According to BLYP, MnB4 [P21/c, No. 14] has a net magnetic moment of 0.00 μB/atom.

At the AM05 level, HfAg [P4/nmm, No. 129] shows a volume of 18.8 Å³/atom.

Experiment gives NbSbO4 (Pna21) a band gap of 3.12 eV (powder). At the B3LYP level, NbSbO4 [Pna21] shows a theoretical least direct gap of 4.32 eV.

At the r²SCAN level, GdFe3(BO3)4 [R32] shows a bulk modulus of 181 GPa.

As measured, CaCuP2O7 (P21/c) has a static permittivity of 7.33 (ceramic, microwave frequency). At the PBE+D3 level, CaCuP2O7 [P21/c, No. 14] shows a static dielectric constant of 8.8.

According to HSE06+D3, Fe2CoGa [F-43m] has a formation energy of -0.12 eV/atom.

When YbS (Fm-3m) is measured, the zone-centre TO phonon is 203 cm⁻¹ (77 K, IR). According to RPBE, rocksalt YbS has a TO phonon at Γ of 195 cm⁻¹.

At the HSE06+D3 level, Cs2SnI6 [Fm-3m, No. 225] (remark: the highest of several) shows a LO phonon at Γ of 187 cm⁻¹.

In the lab, BiCu3S3 (P212121) shows a volume of 19.26 Å³/atom (diffraction). According to r2SCAN+D3, BiCu3S3 [P212121] has a volume of 18.4 Å³/atom.

In experiments on TaN (B35 type, P6/mmm), the formation enthalpy is -59 kcal/mol (298 K). According to r2SCAN+rVV10, corrected for spin-orbit coupling, delta-TaN [Fm-3m, No. 225] has a formation energy of -1.04 eV/atom.

Experimentally, ZnMn2O4 (I41/amd) has a formation enthalpy of -1337 kJ/mol (hetaerolite, 298.15 K). According to r2SCAN+D3, spinel ZnMn2O4 has a formation energy of -2.01 eV/atom.

At the r2SCAN+rVV10 level, NaNO2 [Imm2, No. 44] shows a highest phonon at Γ with LO-TO splitting of 1386 cm⁻¹.

According to r2SCANh, CoGa2O4 [Imma] has a formation energy of -1.93 eV/atom.

Experimentally, ErAu (Pm-3m) has a volume of 22.08 Å³/atom (diffraction). At the revPBE level, ErAu [Pm-3m] shows a volume of 23.2 Å³/atom.

At the HSEsol level, Ru2VSi [Fm-3m, No. 225] shows a lattice constant a of 5.849 Å.

Measurements on Cr2O3 (R-3c) find a shear modulus of 129 GPa, a Young's modulus of 314 GPa (experimental value quoted through Pina et al.), a Poisson's ratio of 0.266 (isotropic average of measured elastic constants), a C11 of 374 GPa (single crystal), a C12 of 148 GPa (eskolaite, 298 K) and a C13 of 175 GPa (single crystal). According to r2SCAN+U, Cr2O3 [R-3c, No. 167] has an isotropic shear modulus of 120 GPa, an isotropic Young's modulus of 308 GPa, an isotropic Poisson's ratio of 0.280, an elastic constant C11 of 371 GPa, an elastic constant C12 of 153 GPa and an elastic constant C13 of 173 GPa.

At the r2SCANh level, KEuGeS4 [P21, No. 4] (remark: without LO-TO splitting) shows a highest zone-center phonon frequency of 417 cm-1.

Experimentally, NdB6 (Pm-3m) has a = 4.125 Å (polycrystal). According to rev-vdW-DF2, NdB6 [Pm-3m, No. 221] has a lattice constant a of 4.123 Å.

At the optB88-vdW level, Heusler Rh2MnGe shows a spin moment of Rh of 0.00 μB and a spin moment of Mn of 3.54 μB.

According to RPBE, LiNb3O8 [P21/c, No. 14] (remark: of the electrons alone, at long wavelengths) has a refractive index of 2.30 and a birefringence of 0.141.

In the lab, DyAs (Fm-3m) shows a volume of 24.14 Å³/atom (diffraction). According to LAK, DyAs [Fm-3m, No. 225] has a volume of 25.3 Å³/atom.

According to revPBE+D3, layered perovskite La2Ti2O7 [P21, No. 4] has a formation energy of -3.29 eV/atom.

According to RPBE, wurtzite-derived Zn2PN3 has a theoretical least direct gap of 3.10 eV.

At the HSE06 with spin-orbit coupling level, Li2SO4·H2O [P21, No. 4] (r²SCAN-relaxed geometry) shows a theoretical least direct gap of 7.70 eV.

According to r2SCAN+U, O3-LiCoO2 (remark: the highest of several in any direction) has a LO phonon at Γ of 712 cm⁻¹.

At the MS2 level, ZrAu2 [I4/mmm, No. 139] shows a formation energy of -0.65 eV/atom.

In the lab, CeB4 (P4/mbm) shows a volume of 10.64 Å³/atom (diffraction). At the BLYP level, CeB4 [P4/mbm] shows a volume of 10.8 Å³/atom.

At the B3LYP level, hexagonal VB2 shows a net magnetic moment of 0.00 μB/atom.

At the optB86b-vdW level, Ga4SnS7 [Pc, No. 7] shows a formation energy of -0.69 eV/atom.

According to vdW-DF3-opt2, Gd4GaSbS9 [Aea2, No. 41] (remark: in its own antiferromagnetic order) has a net magnetic moment of 0.00 μB/atom.

At the r²SCAN level, kyawthuite (BiSbO4) (remark: the highest polar mode's) shows a TO phonon at Γ of 702 cm⁻¹.

Measurements on TiNi (Pm-3m) find a C44 of 40 GPa (B2). At the revTPSS level, B2 TiNi shows an elastic constant C33 of 203 GPa, an elastic constant C44 of 54.7 GPa and an elastic constant C66 of 54.7 GPa.